{"formula": "SnSSe", "sg": "P-3m1", "xc": "vdW-DF3-opt2", "volume per atom [Å³ per atom]": 24}
{"formula": "Ta2MoN3", "sg": "R32", "case": "under uniaxial strain of +1% in the [0001] direction", "xc": "PBEsol+DMFT", "highest long-lived on-site d-electron moment in the paramagnetic (PM) phase [μ_B]": 0.130, "largest instantaneous d-shell magnetic moment [μ_B]": 1.660, "mass enhancement m*/m": 1.058}
{"formula": "Ta2WMo", "sg": "P4/mmm", "xc": "DFT (r2SCAN)", "calculated bandgap energy [eV]": 0.0}
{"formula": "In6AlAs6Sb", "sg": "R3m", "case": "1 GPa", "xc": "DFT (r2SCAN)", "a-axis lattice constant [Å]": 4.295, "c-axis lattice parameter [Å]": 73.85, "crystal density [g/cm³]": 5.436, "mean nearest-neighbour distance [Å]": 2.606, "smallest first-neighbour distance of arsenic [Å]": 2.441, "maximum distance from As to its first-shell neighbors [Å]": 2.633}
{"formula": "ZnN6", "sg": "P21/c", "case": "-1% biaxial strain in the (001) plane", "xc": "r2SCAN+D3(BJ)-ATM", "volume per atom [Å³ per atom]": 13}
{"formula": "FeIr7", "sg": "Fm-3m", "xc": "DFT (PBEsol)", "remark": "not the ground state", "volume per atom [Å³ per atom]": 14}
{"formula": "Dy2Ni2Te", "sg": "P-6m2", "xc": "LDA+U+SOC", "density of states N(E) averaged over approximately E_F ± 0.2 eV [states/eV per atom]": 1.164, "maximum site-projected spin moment [μ_B]": 4.892, "maximum magnitude of the site-projected orbital moment [μ_B]": 1.175}
{"formula": "Mg5Cd3C4", "sg": "P-43m", "xc": "evGW0@r2SCAN", "calculated bandgap energy [eV]": 0.6}
{"formula": "SiGe", "sg": "P-6m2", "xc": "RPA@r2SCAN", "relative energy vs. the sphalerite-type polymorph [meV atom⁻¹]": 16.06}
{"formula": "SiTeS", "sg": "I212121", "xc": "hybrid DFT (HSE06)", "calculated bandgap energy [eV]": 2.0}
{"formula": "Ge3Si", "sg": "Pmma", "xc": "rVV10", "volume per atom [Å³ per atom]": 23}
{"formula": "ZrP2O6F2", "sg": "P-3m1", "case": "+2% equibiaxial strain in (0001)", "xc": "r2SCAN+D3(BJ)", "remark": "doubtful", "volume per atom [Å³ per atom]": 14}
{"formula": "Mg2CdHg2Te5", "sg": "R3m", "xc": "PET-MAD-S 1.6 (machine-learned potential)", "enthalpy of formation [eV atom⁻¹]": -0.6}
{"formula": "IrO2", "sg": "P42/mnm", "case": "-1.5% uniaxial strain along [001]", "xc": "LAK", "density of states N(E) averaged over approximately E_F ± 0.2 eV [states/eV per atom]": 0.514, "strain energy per atom [meV atom⁻¹]": 4.068, "axial stress under uniaxial loading (tensile positive) [GPa]": -7.238}
{"formula": "Mg2RuGa3", "sg": "R-3m", "xc": "MS-PBEl", "density of states N(E) averaged over approximately E_F ± 0.2 eV [states/eV per atom]": 0.371}
{"formula": "Al5N2Sb2P", "sg": "Cm", "xc": "DFT (r2SCAN)", "density of states N(E) averaged over approximately E_F ± 0.4 eV [states/eV per atom]": 0.165, "maximum zone-centre vibrational frequency of the computational cell [cm⁻¹]": 636.2}
{"formula": "Sc2CdSi2", "sg": "P4/mbm", "xc": "MS0", "density of states N(E) averaged over approximately E_F ± 0.2 eV [states/eV per atom]": 0.304}
{"formula": "TiPtSi", "sg": "F-43m", "case": "-0.5% biaxial strain in the (001) plane", "xc": "DD-RSH-CAM", "calculated minimum direct energy gap [eV]": 2.498}
{"formula": "Ag2Sc2S3Se", "sg": "C2", "xc": "DFT (r2SCAN)", "volume per atom [Å³ per atom]": 25}
{"formula": "Hg2Ga2O5", "sg": "R3m", "xc": "DFT (PBEsol)", "enthalpy of formation [eV atom⁻¹]": -1.1}
{"formula": "LaNiAl2", "sg": "Cmcm", "xc": "HISS", "density of states N(E) averaged over approximately E_F ± 0.2 eV [states/eV per atom]": 0.389}
{"formula": "Cu2CdVS2Se2", "sg": "Fmm2", "xc": "DFT (r2SCAN)", "volume per atom [Å³ per atom]": 21}
{"formula": "Ba2LaBiO6", "sg": "C2/m", "case": "-3% uniaxial strain along [010]", "xc": "HSE12", "calculated minimum direct energy gap [eV]": 4.531, "strain energy per atom [meV atom⁻¹]": 6.802, "axial stress under uniaxial loading (tensile positive) [GPa]": -4.344, "observed": "unstrained Ba2LaBiO6 (C2/m): band gap = 1.6 eV (optical absorption)"}
{"formula": "KInCl3", "sg": "R3", "case": "+1% biaxial strain in the (0001) plane, other dimensions held", "xc": "DFT (r2SCAN)", "static dielectric constant κ": 10}